Computed values

Compound; Space group; Theory; Result; expt.
platinum carbide; P312, #149; r2SCAN+rVV10; energy of formation 0.10 eV per atom; -
CrRh3O6; R-3m; r2SCAN+U; energy of formation -1.12 eV per atom; -
CuMnSc₂O₅; P6̄m2, #187; r2SCAN+U; volume 12.0 Å³ per atom; -
cubic NiP2; Pa-3; r2SCAN meta-GGA; volume 13.4 Å³ per atom; NiP2 (C2/c): volume = 14.50 Å³/atom (diffraction)